{"compound": "Ir₂RuWO₈", "space_group": "Cmmm", "system": "(010)-plane biaxial strain: -0.5%", "method": "PBE", "cell parameter a [angstrom]": 6.471, "unit cell dimension b [angstrom]": 6.658, "length of lattice vector c [angstrom]": 6.157, "crystal density [g/cm³]": 9.983, "average nearest-neighbour interatomic distance [angstrom]": 1.958, "shortest Ir–neighbor distance in the first coordination shell [angstrom]": 1.998}
{"compound": "Zr₂TiS₆", "system": "sheet, +2.4% in-plane uniaxial strain perpendicular to the shortest lattice vector, other dimensions fixed", "method": "PET-OMAD-S (machine-learned potential)", "energy difference ΔE with respect to the unstrained lattice [meV per atom]": 4.563, "2D uniaxial stress σ (positive in tension) [N/m]": 1.648}
{"compound": "GaCuBr₄", "space_group": "C2/m", "method": "SevenNet-l3i5+D3(BJ) (machine-learned potential)", "E_f [eV atom⁻¹]": -0.74}
{"compound": "tetragonal TiBaO₃", "space_group": "P4mm", "experiment": "volume 12.81 Å³/atom (298 K, diffraction)", "method": "PBEsol", "volume [Å3/atom]": 12.7}
{"compound": "In2AsSb", "space_group": "P3m1", "method": "PBE", "volume [Å3/atom]": 33.0}
{"compound": "ZnLa₄As₄O", "space_group": "P4̄3m", "system": "(001)-plane biaxial strain: +3%", "method": "SevenNet-l3i5+D3(BJ) (machine-learned potential)", "energy difference ΔE with respect to the unstrained lattice [meV per atom]": 14.43, "mean biaxial stress (tension positive) [GPa]": 2.988}
{"compound": "HfSnS4", "space_group": "Cmmm", "system": "at 1 GPa", "method": "PET-MAD-S 1.6 (machine-learned potential)", "volume [Å3/atom]": 22.5}
{"compound": "MnCoNi", "space_group": "P3m1", "system": "+3% biaxial strain in the (0001) plane, other dimensions held", "method": "WC", "computed band gap Eg [eV]": 0.00}
{"compound": "B2 CdSc", "method": "SevenNet-0 (machine-learned potential)", "aggregate compressional wave velocity VP [km/s]": 3.711, "polycrystalline transverse sound velocity [km/s]": 1.478, "Debye temperature from elastic constants [K]": 177.2}
{"compound": "Ta₂ZrHfTe₈", "space_group": "P2/m", "method": "PBE+D3(BJ)", "cell parameter a [angstrom]": 6.498, "unit cell dimension b [angstrom]": 3.743, "length of lattice vector c [angstrom]": 13.18, "crystal density [g/cm³]": 8.559, "average nearest-neighbour interatomic distance [angstrom]": 2.829, "conventional unit-cell parameter β [°]": 90.14}
{"compound": "Cd4SeSTe2", "space_group": "Pm", "method": "LDA", "remark": "doubtful: it includes the strain energy of another functional's geometry", "E_f [eV atom⁻¹]": -0.43}
{"compound": "TiSiO₄", "space_group": "F4̄3m", "method": "r2SCAN", "K0 [GPa]": 122}
{"compound": "SnGaAlCd₃O₈", "space_group": "Cm", "system": "(010)-plane biaxial strain: -2%", "method": "PET-OMAD-S+D3(BJ) (machine-learned potential)", "volume [Å3/atom]": 12.1}
{"compound": "PbGe2SiO8", "space_group": "P3m1", "method": "r2SCAN", "hole effective mass mh* harmonically averaged over directions [m₀]": 3.374}
{"compound": "TiZrCl₆", "space_group": "P3̄1m", "method": "r2SCAN", "density of states within about 0.2 eV of the Fermi energy [states/eV per atom]": 0.419, "spin polarization ratio near the Fermi energy [%]": 75.81, "maximum atom-resolved spin moment [μ_B]": 0.629}
{"compound": "pyrite-type PtSb2", "space_group": "Pa-3", "experiment": "C11 260 GPa (pyrite, single crystal, 298 K, ultrasonic pulse-echo), C12 68 GPa (pyrite, single crystal, 298 K, ultrasonic pulse-echo), C44 59 GPa (pyrite, single crystal, 298 K, ultrasonic pulse-echo)", "method": "MACE-MPA-0 (machine-learned potential)", "Voigt–Reuss–Hill shear modulus [GPa]": 47.11, "Hill-averaged Young's modulus [GPa]": 120.9, "second-order elastic constant C11 [GPa]": 172.5, "second-order elastic constant C12 [GPa]": 52.92, "second-order elastic constant C44 [GPa]": 40.14, "isotropic Poisson ratio (VRH)": 0.283}
{"compound": "Ti₄C₃N", "space_group": "R3̄m", "system": "(0001)-plane biaxial strain: +0.75%", "method": "AM05", "density of states within about 0.2 eV of the Fermi energy [states/eV per atom]": 0.200, "energy difference ΔE with respect to the unstrained lattice [meV per atom]": 1.980, "mean biaxial stress (tension positive) [GPa]": 4.486}
{"compound": "AlNaSTe", "space_group": "Pmm2", "method": "MACE-MPA-0 (machine-learned potential)", "E_f [eV atom⁻¹]": -0.87}
{"compound": "Al₂Zr₅C₃", "space_group": "R3̄m", "system": "(0001) biaxial strain, ε∥ = -4.5%, ε⊥ = 0", "method": "vdW-DF-cx", "computed band gap Eg [eV]": 0.00}
{"compound": "CuAsCl4", "space_group": "C2/m", "method": "PET-OMAD-S+D3(BJ) (machine-learned potential)", "remark": "without LO-TO splitting", "top zone-centre optical mode [cm⁻¹]": 285}
{"compound": "YGdO3", "space_group": "P3m1", "system": "+2% uniaxial strain along [1-100]", "method": "PET-OMat-S+D3(BJ) (machine-learned potential)", "energy difference ΔE with respect to the unstrained lattice [meV per atom]": 1.084, "longitudinal stress in uniaxial tension (+) or compression (−) [GPa]": 1.207}
{"compound": "In3Te4", "space_group": "R-3m", "system": "+1.6% biaxial strain in the (0001) plane", "method": "PBE+D3(BJ)", "density of states within about 0.2 eV of the Fermi energy [states/eV per atom]": 0.255, "energy difference ΔE with respect to the unstrained lattice [meV per atom]": 3.454, "mean biaxial stress (tension positive) [GPa]": 1.121}
{"compound": "hexagonal NiSe", "experiment": "NiSe (phase not stated): formation enthalpy -14.1 kcal/mol (298 K)", "method": "SevenNet-0 (machine-learned potential)", "remark": "doubtful: it includes the strain energy of another functional's geometry", "E_f [eV atom⁻¹]": -0.24}
{"compound": "LiNbS3", "space_group": "R-3", "method": "HSE06@PBE", "computed lowest direct bandgap [eV]": 2.119}
{"compound": "FeRu", "space_group": "P4/mmm", "method": "PBE", "remark": "doubtful", "wavenumber of the lowest-lying optical phonon at the Brillouin zone centre (negative if imaginary) [cm⁻¹]": 154.2}
{"compound": "Ag₂ClBr", "space_group": "Imma", "system": "(001)-plane biaxial strain: +1.2%", "method": "PBE", "volume [Å3/atom]": 23.7}
{"compound": "Zn5S2Se2Te", "space_group": "I-4m2", "system": "+1% uniaxial strain along [001]", "method": "Stillinger-Weber (force field)", "volume [Å3/atom]": 22.9}
{"compound": "Al₄GaSb₅", "space_group": "R3m", "method": "PBE", "cell parameter a [angstrom]": 4.406, "length of lattice vector c [angstrom]": 53.91, "crystal density [g/cm³]": 4.323, "average nearest-neighbour interatomic distance [angstrom]": 2.696, "shortest Al–neighbor distance in the first coordination shell [angstrom]": 2.696, "distance from aluminum to the furthest atom in its first coordination sphere [angstrom]": 2.701}
{"compound": "Ga₆N₅P", "space_group": "P3m1", "system": "(0001)-plane biaxial strain: +2%", "method": "PBEsol", "lattice strain perpendicular to the (0001) planes [%]": -0.951}
{"compound": "tetrataenite (FeNi)", "system": "(001)-plane biaxial strain: +0.5%", "experiment": "unstrained Fe0.5Ni0.5 (alloy, Fm-3m): ordered moment 2.54 μB (single crystal, for Fe, 300 K, disordered, neutron scattering)", "method": "WC", "density of states within about 0.2 eV of the Fermi energy [states/eV per atom]": 0.652, "average electron speed at the Fermi level [10⁵ m/s]": 4.426, "spin polarization ratio near the Fermi energy [%]": -43.84, "maximum atom-resolved spin moment [μ_B]": 2.622}
{"compound": "CrTeO₆", "space_group": "Pmn2₁", "method": "PBE", "remark": "doubtful: it includes the strain energy of another functional's geometry", "E_f [eV atom⁻¹]": -0.72}
{"compound": "In₄As₃P", "space_group": "P4̄3m", "method": "LDA", "remark": "doubtful", "hardness (Vickers, empirical estimate) [GPa]": 3.617, "aggregate compressional wave velocity VP [km/s]": 4.141, "polycrystalline transverse sound velocity [km/s]": 2.088, "Debye temperature from elastic constants [K]": 232.3}